Simulation summary

[PET-OMAD-S (machine-learned potential)] YRhH6 in R-3m: incompressibility = 89 GPa
[r2SCAN meta-GGA] Lu3NbN4 in Cmmm, on the lattice of Sc3NbN4: calculated electronic band gap = 0.00 eV
[GGA-PBEsol] Ti3Pt3Ge2C in #119: incompressibility = 173 GPa
[r2SCAN meta-GGA] SrLu2O4 in #227 (remark: without LO-TO splitting): highest-frequency Γ mode without LO–TO splitting = 592 cm^-1
[DFT-LDA] In2Al2PSb2As in #5: min. optical phonon freq. at Γ (imag. as negative) = 59.09 cm^-1
[HISS] Na2AuH5 in #107: calculated lowest direct band-gap energy E_dir = 3.057 eV
[PET-OMat-S (machine-learned potential)] Mn2AlB2 MAB phase, -1% axial strain in the [100] direction: strain energy = 1.110 meV per atom, uniaxial stress (tension positive) = -3.993 GPa
[GGA-PBEsol] MoCuAl in #129: atomic volume = 13.8 Å³ per atom
[TM] CdZn2Te3 in Cmc21: calculated lowest direct band-gap energy E_dir = 1.238 eV
[DFT-LDA] ordered Sr0.5Ca0.5F in #166: density of states N(E) averaged over approximately EF ± 0.2 eV = 0.213 states/eV per atom, G_Hill = 23.56 GPa, Young's modulus (Voigt–Reuss–Hill average) = 62.13 GPa, C11 = 94.52 GPa, C12 = 41.63 GPa, C13 = 38.19 GPa
[r2SCAN meta-GGA] In2AlGaS6 in P1: G_Hill = 18.21 GPa, Young's modulus (Voigt–Reuss–Hill average) = 45.90 GPa, ν_VRH = 0.260, longitudinal wave velocity of the polycrystalline aggregate = 3.971 km/s, aggregate shear-wave velocity VS = 2.260 km/s
[r2SCAN meta-GGA] TaZn5 in #189, with the lattice vectors of TaAu5: c-axis resistivity scaling figure of merit (ρ0λ) = 7.003 10⁻¹⁶ Ω m²
[GGA-PBEsol] rutile NbO2, at 2.5 GPa: atomic volume = 11.5 Å³ per atom; vs experimental value: NbO2 (I41/a) at ambient pressure: volume = 11.72 Å³/atom (diffraction)
[HSE06 hybrid DFT] KNaSn2Bi2 in P4mm: density of states N(E) averaged over approximately EF ± 0.2 eV = 0.378 states/eV per atom
[GGA-PBEsol] Pd3NaAg2O6 in #10: elastic Debye temperature θD = 219.7 K
[WC] Mg2RuGa in #44: density of states N(E) averaged over approximately EF ± 0.2 eV = 0.256 states/eV per atom, Fermi velocity averaged over the Fermi surface = 5.174 10⁵ m/s
[r2SCAN meta-GGA] CaMg2Ag2 in #139, under biaxial strain of +2% in the (100) plane, other dimensions fixed (remark: without LO-TO splitting): highest-frequency Γ mode without LO–TO splitting = 264 cm^-1
[r2SCAN meta-GGA] Ga2AlP2As in #119, at 2 GPa: unit-cell edge length a = 3.884 Å, unit cell dimension c = 16.42 Å, theoretical density = 4.065 g cm⁻³, mean distance to the closest neighbouring atom = 2.367 Å, shortest center-to-vertex distance in the As coordination polyhedron = 2.413 Å, maximum first-shell bond length around arsenic = 2.413 Å
[r2SCAN meta-GGA] ordered Ba0.5Ca0.5N2 in #5: atomic volume = 15.5 Å³ per atom
[vdW-DF3-opt2] RhNiHg2 in #123: density of states N(E) averaged over approximately EF ± 0.2 eV = 0.325 states/eV per atom, Fermi velocity averaged over the Fermi surface = 5.586 10⁵ m/s
[r2SCAN meta-GGA] Pt3Al in #221, biaxially strained by -1.6% in the (110) plane (remark: without LO-TO splitting): highest-frequency Γ mode without LO–TO splitting = 232 cm^-1
[PBEsol+D3(BJ)] AlGa3S6 in P1: atomic volume = 20.5 Å³ per atom
[r2SCAN meta-GGA] Ge3Si in P-4m2: ΔHf = 0.01 eV per atom
[HSE06 hybrid DFT] Zr2TiSiO8 in #21: calculated electronic band gap = 4.18 eV